Ru2SiP (Pmc21) was studied in r2SCAN, where its elastic shear modulus equals 129 GPa and its Young's modulus (Y) equals 325 GPa.
Gd3AuN (Pm-3m) was studied in r2SCAN, where its formation energy per atom equals -1.01 eV/atom.
Within r²SCANh, Na2TiTeO6 (R-3) is found to have a formation energy per atom of -2.11 eV/atom.
Within r2SCAN, Gd2AgGa3 (P3m1) is found to have a highest magnetic moment on any atom of 7.14 μB, a volume magnetization μ0M of 0.00 T, an absolute spin polarisation at the Fermi level of 0.0 % and an energy gain of the FM state over the most stable alternative spin configuration of -7 meV per magnetic atom.
NaAlMo2O8 (C2/c) was studied in r2SCAN, where its magnetic moment per atom equals 0.00 μ_B/atom.
B2 AuZn (Pm-3m) was studied in r2SCAN, where its decomposition energy ΔEd (compound minus competing phases) equals 11 meV atom⁻¹.
La4N2Se3 (C2/c) was studied in HSE06 under pressure (with r²SCAN's cells and pressures), where its change in the lowest direct HSE06 energy gap per unit volumetric strain equals 1.12 eV.
Li4O(SO4) (C2) was studied in r²SCANh, where its formation energy per atom equals -1.95 eV/atom.
Within r²SCAN+U, Eu2Pd5Au (P4/mmm) is found to have a divalent-to-trivalent valence transition energy of -0.38 eV per ion and a volume contraction on going from the divalent to the trivalent state of 3.9 %.
HoNiBi (F-43m) was studied in PBE, where its volumetric mass density equals 10.64 g/cm³ and its decomposition energy ΔEd (compound minus competing phases) equals -81 meV atom⁻¹.
Within r²SCAN+U+rVV10, CrCl2 (P21/m) is found to have a formation energy per atom of -1.29 eV/atom. Experiment gives CrCl2 (orthorhombic, Pnnm) a formation enthalpy of -94.5 kcal/mol, or -1.37 eV/atom (298 K).
Cs3Ag2Cl5 (P-4m2) was studied in r²SCAN+rVV10, where its formation energy per atom equals -1.65 eV/atom.
Within r²SCAN+U, KFePdF6 (F-43m) is found to have a formation energy per atom of -2.36 eV/atom.
Within HSE06, RbBe2F5 (P321) is found to have a calculated band gap Eg of 9.37 eV.
Rb4Cr3Cl10 (I4/mmm) was studied in r²SCAN+U+rVV10 (remark: the magnetic order is undecided), where its magnetic moment per atom equals 0.71 μ_B/atom.
Within r2SCAN, Sr2HfSnN4 (R-3m) is found to have an atomic volume of 14.3 Å^3/atom.
Within r2SCAN, RbLaI2Br2 (R-3m) is found to have a magnetic moment per atom of 0.00 μ_B/atom.
Cs3GdI6 (R-3c) was studied in PBE, where its formation energy per atom equals -1.56 eV/atom.
Within r2SCAN, FeCuP (P4/nmm) is found to have an atomic volume of 12.0 Å^3/atom.
Within r2SCAN, TaFeCoSi (F-43m) is found to have an atomic volume of 12.4 Å^3/atom.
Lu2Fe17 (R-3m) was studied in PET-OMat, harmonic, on a structure that the potential relaxed and DFT didn't, where its lowest zone-center optical phonon frequency (MLIP, imaginary shown as negative) equals 76 cm-1, its maximum phonon frequency at Γ from a machine-learned interatomic potential (no NAC) equals 360 cm-1, its minimum phonon frequency over cell-doubling q-points with a machine-learned interatomic potential (negative values denote imaginary frequencies) equals 62 cm-1, its wavenumber of the largest imaginary mode from a machine-learned force field (written as negative, 0 if absent) equals 0 cm-1, its highest phonon frequency from a machine-learned interatomic potential equals 378 cm-1 and its average vibrational frequency calculated with a machine-learned force field equals 188 cm-1.
Within r²SCAN+rVV10 fit to orders, Mn2FeSbO6 (R3) (transition: Curie) is found to have a paramagnetic Curie temperature θp by total-energy mapping of magnetic orders of -1021 K and a magnon bandwidth from energy mapping of 126 meV. In the lab, Mn2FeSbO6 (P21/c) shows a Curie-Weiss temperature of -180 K (roughly, fitted between 300 and 500 K, from the magnetic susceptibility, on a polycrystal).
Rb2Ba2Bi4O11 (Pmm2) was studied in r2SCAN, where its atomic volume equals 16.9 Å^3/atom.
Within PBE, CaC2 (Pa-3) is found to have an atomic volume of 16.7 Å^3/atom. Measurements on CaC2 (P-1) find a volume of 16.32 Å³/atom (diffraction).